First-principles data

cubic perovskite CsCaBr3
functional: DFT (r2SCAN)
density ρ: 3.672 g/cc
mean nearest-neighbour (NN) spacing: 3.094 angstrom
lattice parameter along the a axis: 5.714 angstrom
average of the 2 shortest interatomic distances from the Br site: 2.857 angstrom
experimental value: a = 5.69 Å; CsCaBr3 (Pm-3m): density 3.72 g/cm³ (Eu2+-doped)

cubic K2SiF6 (space group Fm-3m), at 9 GPa
functional: DFT-PBEsol
lowest Γ-point phonon frequency excluding acoustic modes (imaginary reported as negative): 139.4 1/cm
orientation-averaged phonon thermal conductivity at 300 K: 4.263 W/m-K
mean κ_lat of the monoisotopic crystal at T = 300 K: 4.284 W/m-K

wurtzite BP, under 3 GPa pressure
functional: r2SCAN+rVV10
mean atomic volume: 11 A^3/atom
experimental value: BP (F-43m) at ambient pressure: volume 11.77 Å³/atom (diffraction)

cubic Na-In compound NaIn (space group Fd-3m), (001) plane strained biaxially by +1.2%
functional: MACE-MPA-0 (machine-learned potential)
mean atomic volume: 26 A^3/atom
experimental value: unstrained NaIn (Fd-3m): volume 24.63 Å³/atom (diffraction)

LaScO3 (space group P-6m2)
functional: PET-OMat-S (machine-learned potential)
VRH shear modulus G: 34.01 GPa
Hill Young's modulus E_H: 92.33 GPa
second-order elastic constant C11: 150.9 GPa
second-order elastic constant C12: 96.53 GPa
second-order elastic constant C13: 44.07 GPa
second-order elastic constant C33: 317.1 GPa

α-Ti (space group P6_3/mmc), (0001) plane strained biaxially by -0.8%
functional: GFN1-xTB (tight binding)
strain energy: 1.920 meV atom⁻¹
average in-plane stress (tensile positive): -2.233 GPa

NbMo2B6 (space group R-3m)
functional: DFT-PBEsol
average DOS within approximately ±0.4 eV of the Fermi level: 0.378 states/eV per atom
VRH shear modulus G: 168.5 GPa
Hill Young's modulus E_H: 427.6 GPa
maximum zone-centre vibrational frequency of the computational cell: 885.0 1/cm
E_mix (ref. NbB2 and MoB2, both P6/mmm): -10.18 meV atom⁻¹
ν_H: 0.269

hexagonal potassium zinc phosphide KZnP (space group P-6m2), lattice parameters set to KZnAs values
functional: WC
calculated band gap: 0.6 eV

zinc-blende GaP (space group F-43m)
functional: DFT (LDA)
effective mass of electrons: 0.31 m0
experimental value: electron mass 0.25 m_e (n-type, cyclotron mass, B along [100], pulsed-field cyclotron resonance)

rock-salt LiBr (space group Fm-3m)
functional: DFT-PBEsol
mean atomic volume: 20 A^3/atom
experimental value: volume 20.81 Å³/atom (diffraction)

zincblende GaSb (space group F-43m)
functional: r2SCAN+SOC
calculated minimum direct energy gap: 0.164 eV
experimental value: band gap 0.75 eV (zincblende, 300 K, direct)

Cu3Au-type PtCu3
functional: DFT (r2SCAN)
average DOS within approximately ±0.2 eV of the Fermi level: 0.422 states/eV per atom
mean magnitude of the group velocity on the Fermi surface: 5.613 10⁵ m/s
direction-averaged ω_p: 6.806 eV
bulk resistivity × MFP, directional mean: 8.794 10⁻¹⁶ Ω m²

rhombohedral rubidium yttrium sulfide RbYS2 (space group R-3m), (0001) plane strained biaxially by +0.8%
functional: DFT-PBEsol
calculated band gap: 2.2 eV
experimental value: RbYS2 (R-3m): band gap 4.04 eV (doped, band edge in photoluminescence excitation)

trigonal calcium zinc antimonide CaZn2Sb2 (space group P-3m1)
functional: DFT-PBEsol
formation energy per atom: -0.4 eV atom⁻¹

WGeTa (space group I4mm)
functional: DFT-PBEsol
average DOS within approximately ±0.2 eV of the Fermi level: 0.728 states/eV per atom
mean magnitude of the group velocity on the Fermi surface: 4.665 10⁵ m/s
VRH shear modulus G: 81.06 GPa
Hill Young's modulus E_H: 216.9 GPa
second-order elastic constant C11: 311.2 GPa
second-order elastic constant C12: 172.5 GPa

rock-salt KCl (space group Fm-3m)
functional: DFT-PBEsol
ν_H: 0.275
longitudinal sound speed in the polycrystalline material: 3.989 km s⁻¹
transverse acoustic velocity v_T in polycrystalline form: 2.224 km s⁻¹
θ_D^el: 236.9 K
experimental value: Poisson's ratio 0.29 (rocksalt), longitudinal speed of sound 3.92 km/s (298 K), transverse speed of sound 2.18 km/s (sylvite, isotropic polycrystal average), Debye temperature 227 K (from elastic constants at ordinary temperatures)

iron pyrite (FeS2)
functional: DFT-PBEsol
density ρ: 5.266 g/cc
mean nearest-neighbour (NN) spacing: 2.192 angstrom
lattice parameter along the a axis: 5.329 angstrom
average of the 6 shortest interatomic distances from the Fe site: 2.222 angstrom
experimental value: density 5.02 g/cm³ (pyrite, specific gravity), a = 5.408 Å (pyrite)

wurtzite AlN, under 4.5 GPa pressure
functional: DFT-PBEsol
remark: without LO-TO splitting
highest phonon wavenumber at q = 0 (without LO–TO splitting): 733 1/cm
experimental value: AlN (F-43m): highest zone-centre phonon 646 cm⁻¹ (film, infrared spectroscopic ellipsometry)

trigonal lanthanum aluminum germanide LaAl2Ge2 (space group P-3m1), under uniaxial strain of +2% in the [0001] direction
functional: AM05
mean atomic volume: 22 A^3/atom
experimental value: unstrained LaAl2Ge2 (P-3m1): volume 22.43 Å³/atom (diffraction)

cubic La-Zn compound LaZn (space group Pm-3m), (110) in-plane biaxial strain of -1.5%, no out-of-plane cell relaxation
functional: LDA (VWN)
average DOS within approximately ±0.2 eV of the Fermi level: 0.983 states/eV per atom
mean magnitude of the group velocity on the Fermi surface: 4.596 10⁵ m/s

cubic Ti-W-Ta-Al compound TiWTaAl (space group F-43m)
functional: EAM (force field)
mean atomic volume: 18 A^3/atom

diamond (C), (001) in-plane biaxial strain of +1.6%, no out-of-plane cell relaxation
functional: PBE0@PBE
calculated minimum direct energy gap: 7.238 eV
experimental value: unstrained C (diamond, Fd-3m): smallest direct gap 7.02 eV (single crystal, 295 K, type IIb, optical)

tetragonal hafnium titanium nitride HfTi2N3 (space group I4/mmm)
functional: DFT-PBEsol
density ρ: 8.633 g/cc
mean nearest-neighbour (NN) spacing: 2.087 angstrom
lattice parameter along the a axis: 3.060 angstrom
cell parameter along the c axis: 12.99 angstrom
average of the 6 shortest interatomic distances from the Hf site: 2.171 angstrom

tetragonal B2NP (space group P-4m2)
functional: GW (G0W0 from PBEsol)
calculated minimum direct energy gap: 1.327 eV

rhombohedral lead mercury oxide PbHgO2 (space group R-3m), lattice parameters set to BaHgO2 values
functional: DFT (r2SCAN)
remark: without LO-TO splitting
highest phonon wavenumber at q = 0 (without LO–TO splitting): 580 1/cm

Ru2AlSi (space group P4/mmm), 2 + 2 superlattice
functional: DFT-PBEsol
mean atomic volume: 13 A^3/atom

C15 ZrMo2 (space group Fd-3m)
functional: PET-OMAD-S (machine-learned potential)
remark: without LO-TO splitting
highest phonon wavenumber at q = 0 (without LO–TO splitting): 318 1/cm

4H-Au
functional: DFT (r2SCAN)
θ_D^el: 136.6 K
experimental value: Au (fcc, Fm-3m): Debye temperature 170 K

hexagonal potassium tin phosphide KSnP (space group P6_3mc)
functional: DFT-PBEsol
second-order elastic constant C13: 15.83 GPa
second-order elastic constant C33: 47.55 GPa
second-order elastic constant C44: 17.04 GPa
ν_H: 0.237
longitudinal sound speed in the polycrystalline material: 4.006 km s⁻¹
transverse acoustic velocity v_T in polycrystalline form: 2.353 km s⁻¹

hcp Sc
functional: DFT-PBEsol
second-order elastic constant C13: 29.97 GPa
second-order elastic constant C33: 106.2 GPa
second-order elastic constant C44: 32.44 GPa
ν_H: 0.251
longitudinal sound speed in the polycrystalline material: 5.721 km s⁻¹
transverse acoustic velocity v_T in polycrystalline form: 3.299 km s⁻¹
experimental value: C13 29.4 GPa (α, close-packed hexagonal, single crystal, 300 K), C33 107 GPa (295 K, measured values compiled by Hearmon), C44 27.7 GPa (hcp, single crystal, 298 K), Poisson's ratio 0.279 (hcp, α, 298 K), longitudinal speed of sound 5.57 km/s, transverse speed of sound 3.07 km/s (polycrystal, transducer transit time)

chalcopyrite LiAlTe2
functional: DFT-PBEsol
bulk modulus B: 30 GPa

rhombohedral ordered Ga0.5Al0.5N (space group R-3m)
functional: DFT-PBEsol
remark: without LO-TO splitting
highest phonon wavenumber at q = 0 (without LO–TO splitting): 683 1/cm